Calculated properties

1. In₃Ga₂As₂Sb₃ (space group C2, monoclinic), point defect Se_As (next to 4 In), 1 out of 6: HSE06 hybrid DFT calculated gap between the highest occupied and lowest unoccupied levels 0.000 eV
2. Sc6TaO12 (space group R-3): DFT (PBEsol) (remark: without LO-TO splitting) highest optical phonon frequency at Γ 768 cm-1
3. Li₄TeO₅ (space group P1̄, triclinic), point defect Pb_Li (site 2 of 5), 1 out of 16: r²SCAN+rVV10 energy of substitution 5.7 eV
4. Ag2CuGa2 (space group I4mm): r2SCAN meta-GGA lattice constant a 3.373 Å, c 13.86 Å, theoretical density 8.825 g/cm³, average nearest-neighbor distance 2.615 Å, mean Ag–neighbor distance (10 nearest neighbors) 2.802 Å
5. beryllium copper gallium selenide Be₂CuGaSe₄ (space group I4̄2m, tetragonal), point defect Co_Cu, 1 out of 4: r2SCAN meta-GGA calculated largest gap near EF 0.740 eV, calculated gap between the highest occupied and lowest unoccupied levels 0.559 eV
6. Co2GeSi (space group R3), neutral Ge vacancy (site 2 of 2), 32-atom cell: r2SCAN meta-GGA average nearest-neighbor outward relaxation at the defect site -0.033 Å, largest host-atom relaxation distance 0.172 Å
7. Zr3VSe8 (space group R-3m): r²SCAN+D3(BJ) (remark: doubtful: it includes the strain energy of another functional's geometry) ΔHf -1.3 eV/atom
8. La₃Rh₂Pt₇ intermetallic (space group C2/m, monoclinic), point defect V_Pt (q = 0) (6-fold site), 36 atoms per supercell, pure elements as reference: r²SCAN+rVV10 defect formation enthalpy ΔHf 2.2 eV
9. uranium bismuth oxide UBi₂O₆ (space group P3̄m1, trigonal), (101̄0) facet, t_film = 10.0 Å: HSE06 hybrid DFT calculated energy band gap 3.1 eV
10. Pb3Sn2SeTe4 (space group I4/mmm), (110) surface, 6.3 Å film: HISS calculated energy band gap 1.1 eV
11. KAuSe (space group Cmcm), (010) surface, 8.1 Å film: DFT (PBEsol) surface energy per unit area 0.2 J m⁻²
12. Sc₂WRh₉ intermetallic (space group P4/mmm, tetragonal), point defect Ta_Sc, 1 out of 8: DFT (PBEsol) energy of substitution -0.3 eV
13. wolframite-type ScNbO4 (space group P2/c), (110) surface, 7.3 Å film: r2SCAN meta-GGA electron affinity (EA) 3.5 eV
14. AuCu₂Zn intermetallic (space group Pmmm, orthorhombic), (110) facet, t_film = 13.1 Å: r²SCAN+SOC (remark: doubtful: it includes the strain energy of another functional's geometry) surface energy per unit area 1.2 J m⁻²
15. Bi5SbS3Te6, sheet: MS0 (remark: doubtful) ionization potential 5.2 eV
16. α-Li₂IrO₃, (010) facet, t_film = 8.4 Å: DFT (PBEsol) (remark: doubtful: the gap is so narrow that the bands may be crossed or inverted) calculated energy band gap 0.1 eV; vs expt.: bulk Li2IrO3 (C2/m): band gap = 0.34 eV (optical conductivity onset)